Formula & Space group & System & Theory & Remark & Result & lab value \\
\hline
InSiS3 & P-31m & - & r2SCAN+rVV10 & - & dω/dP of the highest-frequency phonon 3.7 cm-1/GPa; mode Grüneisen parameter γ(ω$_{max}$) 0.17; minimum mode Grüneisen parameter for frequencies at or above 50 cm-1 -0.2; B 27 GPa & - \\
CsNdO2 & P63/mmc & - & r²SCAN & - & volume per atom 20.3 Å3/atom & volume 20.03 Å³/atom (diffraction) \\
Al$_4$InCuS$_8$ & #160 & - & r²SCAN & - & c$_V$(298 K) 0.561 J/(g K) & - \\
NH$_4$CdBr$_3$ & #62 & - & r2SCAN+rVV10 & has imaginary modes; without LO-TO splitting & ω$_{max}$(Γ) 3442 cm-1 & - \\
Ni2HfGa & Fm-3m & - & PBEsol + spin-orbit coupling & - & superconducting gap parameter Δ 0.67 meV; spread in the pairing gap Δ 44 %; London penetration depth λ$_L$ 64 nm; coherence length 61 nm; phonon-enhanced Sommerfeld coefficient 12 mJ/(K² mol of formula units); D(E$_F$) including both spins 0.71 per eV per atom & - \\
Ag3SI & R3 & - & r²SCAN & signs depend on the cell's orientation & piezoelectric tensor component e$_{11}$ -0.14 C/m2; piezoelectric tensor component e$_{14}$ 0.12 C/m2; piezoelectric tensor component e$_{15}$ -0.14 C/m2; piezoelectric tensor component e$_{22}$ 0.14 C/m2; piezoelectric tensor component e$_{31}$ 0.09 C/m2; piezoelectric tensor component e$_{33}$ 0.30 C/m2 & - \\
barite-type rubidium perchlorate & - & holes in the valence band & HSE06 + spin-orbit coupling & The holes are so heavy that they may hop rather than move in bands, which the calculation assumes & thermoelectric power (TEP) at 600 K with doping of 1e+18 per cubic centimetre 905 μV K⁻¹; thermoelectric power (TEP) at 600 K with doping of 1e+19 per cubic centimetre 706 μV K⁻¹; thermoelectric power (TEP) at 600 K with doping of 1e+20 per cubic centimetre 508 μV K⁻¹; thermoelectric power (TEP) at 600 K with doping of 1e+21 per cubic centimetre 310 μV K⁻¹ & - \\
Re$_3$Ba$_5$O$_{15}$Cl & #185 & for T = 300 K & r²SCAN & - & median MFP of heat-carrying phonons 8.5 nm; median speed of heat-carrying phonons 1.7 km s⁻¹; median relaxation time of heat-carrying phonons 5.6 ps & - \\